{"formula": "TlCl3", "sg": "No. 167", "xc": "r2SCAN+rVV10", "volume [Å³ per atom]": 25.7}
{"formula": "AgLaSi", "sg": "No. 187", "xc": "r2SCAN meta-GGA", "formation energy [eV per atom]": -0.58}
{"formula": "MoTiN2", "sg": "No. 166", "xc": "r2SCAN+rVV10", "density [g/cm³]": 7.36, "energy above competing phases [meV/atom]": 154, "cohesive energy [eV/atom]": 6.29, "states at Fermi level [per eV per atom]": 0.49}
{"formula": "BaSbO3", "sg": "No. 225", "xc": "r2SCAN meta-GGA", "calculated band gap [eV]": 0.97, "measured": "smallest direct gap 2.54 eV (breathing-distorted cubic perovskite, powder, 300 K, diffuse reflectance spectroscopy)"}
{"formula": "GaSb strained by −1.2%", "xc": "golden rule on k·p from HSE with spin-orbit coupling, exact exchange interpolated by composition", "radiative coefficient B [10⁻¹⁰ cm³/s]": 3.06}
{"formula": "BaTaAsO5", "sg": "Pnma", "case": "(001) surface", "xc": "r2SCAN meta-GGA", "surface energy [J/m²]": 0.31}
{"formula": "Ra3CoScO6", "sg": "Pc", "xc": "r2SCAN meta-GGA", "formation energy [eV per atom]": -2.65}
{"formula": "CrSrO4", "sg": "No. 141", "xc": "HSE06 hybrid DFT", "calculated least direct gap [eV]": 3.85}
{"formula": "Si: silicon with 1 B and 1 F added, and 3 Si removed, in charge state −1, structure 2e35a1", "xc": "r2SCAN meta-GGA", "energy from the start [eV]": -0.17}
{"formula": "BaNa2Te2", "sg": "No. 164", "xc": "r2SCAN+rVV10", "formation energy [eV per atom]": -1.50}
{"formula": "Cu2Yb", "sg": "No. 194", "xc": "r2SCAN meta-GGA", "magnetic moment [μB per atom]": 0.00}
{"formula": "CaTe3O8", "sg": "No. 15", "xc": "r2SCAN meta-GGA", "magnetic moment [μB per atom]": 0.00}
{"formula": "SnPbRbTe2Cl", "sg": "No. 31", "xc": "HSE06 hybrid DFT", "volume [Å³ per atom]": 35.9}
{"formula": "SnS:Na (N_Na = 10^18.4 cm⁻³, T_growth = 300 °C, anion share = 1)", "xc": "VASP (PBEsol with hybrid band edges)", "remark": "an upper limit", "log10 of the compensating charge per cm³": 12}
{"formula": "CsThOs4P4", "sg": "P4/mmm", "xc": "DFT (PBE)", "density [g/cm³]": 10.13, "energy above competing phases [meV/atom]": 61, "cohesive energy [eV/atom]": 6.00, "states at Fermi level [per eV per atom]": 0.61}
{"formula": "K2La2Ti3O10", "sg": "I4/mmm", "xc": "r2SCAN meta-GGA", "formation energy [eV per atom]": -3.32}
{"formula": "Ru: the Ru(0001) surface with 1 O, 2 Ru and 1 H added, structure dc8448", "xc": "Our DFT code (PBEsol)", "energy from the start [eV]": -0.89}
{"formula": "ReNaN2", "sg": "No. 194", "xc": "HSE06 hybrid DFT", "calculated least direct gap [eV]": 2.73}
{"formula": "NaCl-type InTe", "xc": "DFT (PBE)", "calculated band gap [eV]": 0.00, "measured": "InTe (tetragonal TlSe-type, I4/mcm): band gap 0.4 eV (77 K, scanning tunnelling spectroscopy)"}
{"formula": "Lu2O2Te", "sg": "No. 164", "xc": "r2SCAN meta-GGA", "calculated least direct gap [eV]": 0.79}
{"formula": "Ca4BaSb3(0001) surface", "sg": "No. 162", "xc": "DFT (PBE)", "surface energy [J/m²]": 0.37}
{"formula": "system of composition SnHClBr(CH3)", "xc": "VASP (PBE-MBD)", "lattice energy [kJ/mol]": 63.4, "molar volume [cm³/mol]": 85.9}
{"formula": "HoNaCl4", "sg": "No. 13", "xc": "r2SCAN+rVV10", "density [g/cm³]": 3.48, "energy above competing phases [meV/atom]": 6}
{"formula": "ErBiO3", "sg": "Pnma", "xc": "r2SCAN meta-GGA", "remark": "4f moments left out", "magnetic moment [μB per atom]": 0.00}
{"formula": "YAlF6", "sg": "R-3", "case": "(10-10) surface", "xc": "r2SCAN+rVV10", "surface energy [J/m²]": 1.04}
{"formula": "CuAl2-type NiTa2", "xc": "r2SCAN meta-GGA", "magnetic moment [μB per atom]": 0.00}
{"formula": "TaSn2InO8", "sg": "No. 15", "xc": "r2SCAN meta-GGA", "density [g/cm³]": 7.63, "energy above competing phases [meV/atom]": 37, "cohesive energy [eV/atom]": 5.51}
{"formula": "Ir2SiB2", "sg": "I4/mmm", "case": "(101) surface", "xc": "DFT (PBE)", "surface energy [J/m²]": 1.34}
{"formula": "PbO2H2", "sg": "No. 11", "xc": "r2SCAN+rVV10", "formation energy [eV per atom]": -1.13, "measured": "PbO2H2 (phase not stated): formation enthalpy -515.9 kJ/mol (298 K)"}
{"formula": "Pd(100) homoepitaxy under +2% strain at 540 K and a deposition rate of 100 ML/s", "xc": "DFT (PBE)", "terrace barrier [eV]": 0.750, "descent barrier [eV]": 0.844}
{"formula": "BaTlOBr", "sg": "No. 12", "xc": "rev-vdW-DF2", "formation energy [eV per atom]": -1.80}
{"formula": "NaAlF4", "sg": "C2", "case": "ion: Na, by: vacancy, directions: 1", "xc": "a learned potential (on structures that it relaxed and DFT didn't)", "migration barrier for Na by vacancies, by a learned potential [eV]": 0.16}